LDA run on monoclinic Al4YN5(1 0 0) surface [C2/m], 4.3 Å thick film finished: computed band gap = 0.00 eV
PBE0@PBE run on orthorhombic GeS [Pnma] finished: computed band gap = 2.34 eV [experiment: band gap 1.8 eV (300 K)]
LDA run on tetragonal Al2RuNbTi(1 1 0) surface [I4mm], 4.3 Å thick film finished: computed band gap = 0.00 eV
HSE06@PBE run on tetragonal BiMgK [P4/nmm] finished: computed band gap = 1.02 eV [experiment: band gap 0.02 eV (single crystal, 5.2 K, scanning tunnelling spectroscopy)]
LAK run on trigonal Al3In3P3Sb2As [P31m] finished: computed band gap = 0.52 eV
HSEsol run on ThCl4 [I41/amd], (110) surface, 11.9 Å film finished: computed band gap = 5.30 eV
PBE run on CoNiSi2As2 [R3m], (11-20) surface, 4.1 Å film finished: computed band gap = 0.00 eV
HSEsol run on monoclinic TiHfO4(0 1 0) surface [P21/m], 5.5 Å thick film finished: computed band gap = 5.27 eV [experiment: TiHfO4 (orthorhombic, Pbcn): optical gap 3.42 eV (film, annealed, indirect allowed transition, XPS Hf:Ti 0.38:0.62, optical absorption)]
PBE run on InGaSb2 [P3m1], (11-20) surface, 4.5 Å film finished: computed band gap = 1.34 eV [experiment: bulk Ga0.5In0.5Sb (alloy, F-43m): band gap 0.34 eV]
HSE06@PBE run on α-cristobalite GeO2 [P41212], (001) surface, 12.6 Å film finished: computed band gap = 4.05 eV [experiment: bulk GeO2 (rutile, P42/mnm): band gap 4.68 eV (10 K, optical absorption)]
PBE run on monoclinic In2AsSb(0 1 0) surface [Cm], 8.5 Å thick film finished: computed band gap = 0.00 eV [experiment: InAs0.50Sb0.50 (alloy, zinc blende, F-43m): band gap 0.11 eV (film, 5 K, magneto-infrared transmission)]
r2SCAN+D3(BJ)-ATM run on NaLiGa8 [C2/m], (010) surface, 8.4 Å film finished: computed band gap = 0.00 eV
vdW-DF run on monoclinic AlGa3As3Sb(0 1 0) surface [Cm], 4.1 Å thick film finished: computed band gap = 1.63 eV
GLLB-SC run on TiZrSeS2O3, freestanding sheet finished: computed band gap = 1.13 eV
PBEsol run on monoclinic ZnSiS3 [Cc] finished: computed band gap = 2.44 eV
HSE06@PBE run on rhombohedral AlIn3Mg2O8 [R-3m] finished: computed band gap = 3.71 eV
PBEsol run on β-Ga2O3(1 0 0) surface [C2/m], 12.1 Å thick film finished: computed band gap = 1.83 eV [experiment: bulk Ga2O3 (β, C2/m): optical gap 4.7 eV (single crystal, (100) face, UV transmission)]
PBEsol run on monoclinic ZnGeN2(0 1 0) surface [P21/c], 6.4 Å thick film finished: computed band gap = 1.49 eV [experiment: bulk ZnGeN2 (beta-NaFeO2-type orthorhombic, Pna21): band gap 3.4 eV (powder, UV-vis diffuse reflectance)]
PBEsol+D3 run on monoclinic AuRbBr3(0 1 0) surface [C2/m], 14.9 Å thick film finished: computed band gap = 0.77 eV
WC run on wurtzite HgS(10-10) surface, 14.4 Å thick film finished: computed band gap = 0.60 eV [experiment: bulk HgS (red HgS, P3121): band gap 2.1 eV]
optB86b-vdW run on rhombohedral InBiSnTe4 [R3m] finished: computed band gap = 0.00 eV
B3LYP run on orthorhombic PdTeS [Pca21] finished: computed band gap = 0.00 eV
LDA run on rhombohedral AlInO3(11-20) surface [R3m], 6.5 Å thick film finished: computed band gap = 1.55 eV
PBE run on trigonal YLaO3(11-20) surface [P3m1], 3.8 Å thick film finished: computed band gap = 2.89 eV